{"formula": "PdCoO2 delafossite", "case": "-1.6% equibiaxial strain in (10-10)", "xc": "HSE06", "calculated bandgap energy [eV]": 0.00, "lab value": "unstrained PdCoO2 (delafossite, R-3m): band gap = 0 eV (metallic, no gap)"}
{"formula": "PtRhCu2", "sg": "Cmmm", "xc": "HISS", "lowest optical phonon frequency at Γ (imaginary shown as negative) [1/cm]": 29.78}
{"formula": "ordered Ba0.25Ca0.75Te", "sg": "Cmmm", "xc": "DSH", "calculated bandgap energy [eV]": 2.72}
{"formula": "kesterite-type Cu2ZnSnSe4", "case": "+1% equibiaxial strain in (001)", "xc": "HSE06", "calculated bandgap energy [eV]": 0.73, "lab value": "unstrained Cu2ZnSnSe4 (I-4): band gap = 1.0 eV"}
{"formula": "double perovskite Ba2GdSbO6", "xc": "PBEsol", "highest spin moment of any atom [μB]": 6.747}
{"formula": "CoCuAl", "sg": "I4mm", "case": "-1.2% uniaxial strain along [110]", "xc": "PBEsol", "electronic density of states near the Fermi level (within about 0.2 eV) [states/eV per atom]": 0.518, "mean Fermi speed [10⁵ m/s]": 3.656, "free-carrier plasma energy averaged over all directions [eV]": 4.456, "direction-averaged ρλ [10⁻¹⁶ Ω m²]": 11.53, "E_strained − E_unstrained [meV per atom]": 1.023, "uniaxial normal stress (compression negative) [GPa]": -2.374}
{"formula": "Ta2CoAl3", "sg": "R-3m", "xc": "LDA", "heat of formation [eV atom⁻¹]": -0.42}
{"formula": "CdZn2S2Se", "sg": "C222", "xc": "PBEsol", "heat of formation [eV atom⁻¹]": -0.58}